In experiments on GdNi (Cmcm), the volume is 20.66 Å³/atom (diffraction). vdW-DF-cx gives GdNi (Cmcm) a V/N of 19.6 A^3/atom.

BLYP gives KSi$_{2}$P$_{3}$ (C2/c) a calculated smallest direct gap of 1.22 eV.